First-principles data

We ran HSE06 hybrid DFT on wurtzite-stannite SnHgAg2Se4 (uniaxially strained by +2% along [010]) and found that its calculated bandgap energy is 0.46 eV.

When Ti4Bi2NaKO12 [Amm2] is calculated with mBEEF, the calculated bandgap energy is 3.04 eV.

We ran GW (G0W0@r²SCAN) on InScO3 [Pmn21] and found that its calculated bandgap energy is 3.80 eV.

When MgCd3SeTe3 [P3m1] (-3.6% biaxial strain in the (0001) plane) is calculated with HSEsol, the calculated bandgap energy is 1.18 eV.

When HgCu2GeSe3Te [Cm] (under uniaxial strain of +3.6% in the [010] direction, other dimensions fixed) is calculated with r2SCAN meta-GGA, the calculated bandgap energy is 0.00 eV.

When CaPdGa [P21/c] (+2% biaxial strain in the (100) plane) is calculated with HSE06 hybrid DFT, the calculated bandgap energy is 0.00 eV.

When TiAlAgS4 [C2] is calculated with HSE06 hybrid DFT, the calculated bandgap energy is 2.09 eV.

When PtHfS4 [C2/m] is calculated with HSE06+D3(BJ), the calculated bandgap energy is 1.36 eV.

Measurements on unstrained ZnSiP2 (chalcopyrite, I-42d) find a band gap of 2.07 eV (298 K, pseudodirect, possibly indirect). We ran HSE06 hybrid DFT on chalcopyrite ZnSiP2 [I-42d] (biaxially strained by -0.8% in the (001) plane) and found that its calculated bandgap energy is 2.10 eV.

When In5Ni4 [I4/mmm] is calculated with DFT (PBEsol), the calculated bandgap energy is 0.00 eV.

When C5H10N2O5 [C2/c] (at p = 1.5 GPa) is calculated with HSE06+D3(BJ), the calculated bandgap energy is 6.32 eV.

When Pd2GdSi2 [I4/mmm] (uniaxially strained by -4.5% along [001]) is calculated with optPBE-vdW, the calculated bandgap energy is 0.00 eV.

When YAgGa [C2/m] is calculated with r2SCAN meta-GGA, the calculated bandgap energy is 0.00 eV.

As measured, TaGaO4 (P2/c) has a band gap of 4.61 eV (powder, diffuse reflectance). When wolframite-type TaGaO4 is calculated with r2SCAN meta-GGA, the calculated bandgap energy is 4.09 eV.

When In2Sc2La2O [I4/mmm] is calculated with r2SCAN meta-GGA, the calculated bandgap energy is 0.00 eV.

When Sn2TiS6 [P-31m] is calculated with HLE17, the calculated bandgap energy is 0.37 eV.